C3H10N2O5 (Pna21): theory against experiment

Volume
- lab: 8.29 Å³/atom (295 K, diffraction)
- calculated, r2SCAN+rVV10: 7.83 Å³/atom